{"compound": "PdSb2 (palladium diantimonide)", "space_group": "Pa-3, No. 205", "system": "(001) surface, 13.1 Å film", "method": "DFT-PBE", "DOS near EF (about ±0.2 eV) [states/eV per atom]": 0.344}
{"compound": "SiO2 (silica)", "space_group": "I-4, No. 82", "experimental value": "SiO2 (amorphous): band gap 8.9 eV (approximate)", "method": "PBE0@PBE", "calculated electronic band gap [eV]": 8.22}
{"compound": "Be2CaCS", "space_group": "P3m1, No. 156", "system": "phosphorus substitutional on sulfur, under +1.2% of biaxial strain in the (0001) plane (on the ordered crystal's own axes), 1 in 6", "method": "DFT-PBE", "remark": "doubtful", "total magnetic moment per cell [Bohr magnetons]": 0.134, "highest spin magnetic moment among all atomic sites [Bohr magnetons]": 0.010}
{"compound": "SrPb", "space_group": "Cmcm", "system": "(010) surface, 18.6 Å film", "method": "DFT-PBE", "surface formation energy [J/m2]": 0.31}
{"compound": "Cu3Au-type Ni3Mn", "experimental value": "ordered moment 3.18 μB (for Mn, ordered alloy, average Mn moment)", "method": "DFT-PBE", "DOS near EF (about ±0.4 eV) [states/eV per atom]": 1.025, "DOS spin polarization near EF [%]": 3.55, "highest spin magnetic moment among all atomic sites [Bohr magnetons]": 3.256}
{"compound": "ZnSiO3 (zinc metasilicate)", "space_group": "R32, No. 155", "system": "gallium substitutional on silicon, 1 in 8", "method": "DFT-PBEsol", "unit-cell edge length a [Å]": 4.928, "length of lattice vector c [Å]": 12.86, "doped-site bond distance d_avg, averaged over the 6 nearest neighbours [Å]": 1.989, "per-atom volume change ΔV/V0 [%]": 1.564}
{"compound": "MoZnSr2O6", "space_group": "I4/m, No. 87", "system": "neutral strontium vacancy defect, 30-atom cell", "method": "DFT-PBEsol", "remark": "doubtful: the moment doesn't fit the electron count, so bands are partly filled on this k-mesh", "total magnetic moment per cell [Bohr magnetons]": 1.738, "highest spin magnetic moment among all atomic sites [Bohr magnetons]": 0.256}
{"compound": "Sn2Hf2SeS7", "space_group": "P1, No. 1", "method": "DFT-PBE", "cell volume per atom [A^3/atom]": 21.4}
{"compound": "RuNi2Cu2", "space_group": "C2/m", "system": "(001) surface, 4.1 Å film", "method": "DFT-PBEsol", "net spin moment [μB per atom]": 0.29}
{"compound": "Mg3F2Br4", "space_group": "I4/mmm, No. 139", "system": "selenium substitutional on bromine, 1 in 16", "method": "DFT-PBEsol", "total magnetic moment per cell [Bohr magnetons]": 0.999, "highest spin magnetic moment among all atomic sites [Bohr magnetons]": 0.464}
{"compound": "MnP-type NiSi", "space_group": "Pnma", "system": "(001) surface, 11.0 Å film", "experimental value": "NiSi (Pnma): work function 4.84 eV (approximate value)", "method": "DFT-PBEsol", "WF [eV]": 4.48}
{"compound": "MgZnO2", "space_group": "R3m", "system": "Li substituting for Mg, under +0.8% of biaxial strain in the (0001) plane ({111} on the underlying cubic axes), 25% Li", "experimental value": "MgZnO2 (alloy, P63mc): band gap 4.5 eV (film)", "method": "DFT-PBE", "calculated max. energy gap near EF [eV]": 1.798, "calculated E_gap (HOMO-LUMO) [eV]": 0.000}